Calculated properties

With PET-OMat-S (machine-learned potential), we obtain for ZrPtGe (space group F-43m) (-1.5% biaxial strain in the (001) plane) a strain energy per atom of 5.349 meV/atom and an average of the two in-plane principal stresses (tension taken as positive) of -2.906 GPa.
With r2SCAN meta-GGA, we obtain for Cu2ScAlSe4 (space group I-42m) an average volume per atom of 22.8 Å³ per atom.
With r2SCAN meta-GGA, we obtain for RuNi2Cu (space group P-6m2) (-0.75% uniaxial strain along [1-100]) a room-temperature resistivity of 9.7 μΩ cm.
Experiment gives unstrained BiFeO3 (R3c) a volume of 12.48 Å³/atom (diffraction). Calculations on rhombohedral bismuth iron oxide (+1% biaxial strain in the (10-10) plane) with r2SCAN meta-GGA yield an average volume per atom of 12.6 Å³ per atom.
Calculations on MoNi (space group Pmma) (on the lattice of MoPt) with v2-sregTM yield a D(E) averaged from about 0.2 eV below to about 0.2 eV above E_F of 1.058 states/eV per atom and a Fermi-surface average of v_F of 2.780 10⁵ m/s.
With r2SCAN meta-GGA, we obtain for TiTa2Mo (space group Fm-3m) (on the lattice of TiV2Mo) an electron-phonon coupling strength λ of 0.880 and an electronic mean free path ℓ at 300 K of 3.413 nm.
With r2SCAN meta-GGA, we obtain for Pb5SnS4Se2 (space group P-3m1) (+2.4% biaxial strain in the (11-20) plane) a lattice constant a of 4.313 Å, a lattice constant c of 21.35 Å, a mass per unit volume of 7.109 g/cm3, a mean nearest-neighbor separation of 3.003 Å, a shortest bond length from Se to its first coordination sphere of 3.080 Å and a first-shell Se bond distance (max.) of 3.131 Å.
Calculations on LiAgZnSiSe3Te (space group P1) with HSE06 hybrid DFT yield a mass per unit volume of 4.782 g/cm3, a mean nearest-neighbor separation of 2.417 Å, a lattice constant a of 5.670 Å, a b-axis length of 5.679 Å, a lattice constant c of 7.309 Å and a mean distance d_avg of the 4 nearest atoms from the Zn site of 2.556 Å.
With HSE06 hybrid DFT, we obtain for CaRuPdIn (space group F-43m) a D(E) averaged from about 0.2 eV below to about 0.2 eV above E_F of 0.461 states/eV per atom, a Fermi-surface average of v_F of 5.965 10⁵ m/s, an isotropic shear modulus μ (Hill approximation) of 50.72 GPa, a Young's modulus E in the Hill approximation of 131.6 GPa, a C11 of 163.9 GPa and a C12 of 80.64 GPa.
With GGA-PBEsol, we obtain for BeCaSnSiP4 (space group I-4) (remark: doubtful) a direction-averaged optical dielectric constant of 10.82 and an isotropically averaged refractive index n(λ → ∞) of 3.289.
Calculations on ordered Hf0.75Zr0.25GeSb (space group I4mm) (at 2 GPa) with PET-OMat-S (machine-learned potential) (remark: without LO-TO splitting) yield a top zone-centre optical mode of 217 cm⁻¹.
With HSE06 hybrid DFT, we obtain for Sc3NiCu2 (space group Cmmm) (+1.5% biaxial strain in the (001) plane) a calculated bandgap of 0.00 eV.
With HSE06 hybrid DFT, we obtain for Co3PdN (space group Pm-3m) (remark: without LO-TO splitting) a top zone-centre optical mode of 627 cm⁻¹.
With HSEsol, we obtain for ordered In0.25Al0.75P0.75As0.25 (space group Pmm2) a calculated direct band gap of 2.133 eV.
In experiments on CaTiF6 (R-3m), the volume is 16.99 Å³/atom (diffraction). With r²SCAN-L, we obtain for calcium fluorotitanate (CaTiF6) (space group Fm-3m) an average volume per atom of 17.5 Å³ per atom.
Calculations on LiYSe2 (space group P-3m1) with HSE06 hybrid DFT yield an E_f of -1.90 eV atom⁻¹.
Calculations on TaTi2W3 (space group Amm2) with GGA-PBEsol yield a D(E) averaged from about 0.2 eV below to about 0.2 eV above E_F of 1.240 states/eV per atom, an isotropic shear modulus μ (Hill approximation) of 69.52 GPa, a Young's modulus E in the Hill approximation of 188.6 GPa, an orientationally averaged ρλ figure of merit of 6.308 10⁻¹⁶ Ω m², a Poisson's ratio (Hill) of 0.356 and a polycrystalline longitudinal sound velocity of 4.661 km/s.
With HSE06 hybrid DFT, we obtain for ZnNi2AuN (space group P4/mmm) (remark: without LO-TO splitting) a top zone-centre optical mode of 602 cm⁻¹.
With DFT-LDA, we obtain for KRhF6 (space group R-3) an average volume per atom of 12.6 Å³ per atom.
With r²SCAN+D3(BJ), we obtain for Fr2AsOCl3F2 (space group Cm) a direction-averaged optical dielectric constant of 2.570 and an isotropically averaged refractive index n(λ → ∞) of 1.603.
With GGA-PBEsol, we obtain for CaAl2C2 (space group P-3m1) a calculated bandgap of 0.77 eV.
With DD-RSH-CAM, we obtain for Rb2NbSeBr5 (space group I4mm) a calculated bandgap of 3.26 eV.
Calculations on ordered Ta0.5Nb0.5 (space group Fd-3m) with GGA-PBEsol yield a D(E) averaged from about 0.2 eV below to about 0.2 eV above E_F of 1.373 states/eV per atom, a Fermi-surface average of v_F of 5.551 10⁵ m/s, an isotropic shear modulus μ (Hill approximation) of 56.71 GPa, a Young's modulus E in the Hill approximation of 155.1 GPa, a C11 of 287.0 GPa and a C12 of 149.9 GPa.
Calculations on B4N2PAs (space group P3m1) with WC (remark: doubtful: it includes the strain energy of another functional's geometry) yield an E_f of -0.15 eV atom⁻¹.
Calculations on SrScCuTe3 (space group P21/m) with r2SCAN meta-GGA yield an electron effective mass m* of 0.55 m_e.
Calculations on RbNaCdSe2 (space group I-4m2) with r2SCAN meta-GGA yield a mass per unit volume of 4.283 g/cm3, a mean nearest-neighbor separation of 2.962 Å, a lattice constant a of 4.504 Å, a lattice constant c of 14.48 Å and a mean distance d_avg of the 4 nearest atoms from the Se site of 2.758 Å.
With r2SCAN meta-GGA, we obtain for ordered Rb0.5K0.5Sr0.75Ca0.25P (space group Fmm2) (remark: without LO-TO splitting) a top zone-centre optical mode of 238 cm⁻¹.
Calculations on CsLiMnTe2 (space group I-4m2) (+0.8% biaxial strain in the (001) plane) with PBEsol+U (remark: not the ground state) yield a magnetic moment per atom of 1.00 Bohr magnetons per atom.
Calculations on ZnIn3AsS4 (space group P1) with PET-OMAD-S (machine-learned potential) (remark: without LO-TO splitting) yield a top zone-centre optical mode of 314 cm⁻¹.
Calculations on ordered Mg0.4Cd0.6S0.6Te0.4 (space group R3m) (-1.6% uniaxial strain along [11-20]) with r2SCAN meta-GGA yield a lowest zone-center optical phonon frequency (negative if imaginary) of 24.46 cm⁻¹.
Calculations on AlB4N5 (space group I-4) (+1.5% biaxial strain in the (001) plane) with DSH yield a calculated bandgap of 5.88 eV.
Calculations on Hf2V3Ag (space group R-3m) with r2SCAN meta-GGA (remark: doubtful) yield a phonon-limited basal-plane resistivity at 300 K of 85.93 μΩ cm, a ρ_c (phonon-limited, 300 K) of 95.89 μΩ cm, an electron-phonon coupling strength λ of 0.936 and an electronic mean free path ℓ at 300 K of 1.454 nm.